trigonal Sc₂AlN₃ (space group No. 164), uniaxial strain ∥ [0001]: -1.6% / CHGNet 0.3.0+D3(BJ) (machine-learned potential) / V/N: 10.1 Å^3/atom
ScGaMgO4 (space group R3m) / GGA-PBEsol / V/N: 11.2 Å^3/atom
SrAl2PbO6 (space group R32) / GGA-PBEsol / V/N: 10.7 Å^3/atom
tetragonal thallium monoselenide / r²SCAN / V/N: 29.4 Å^3/atom [observed: volume = 28.02 Å³/atom (diffraction)]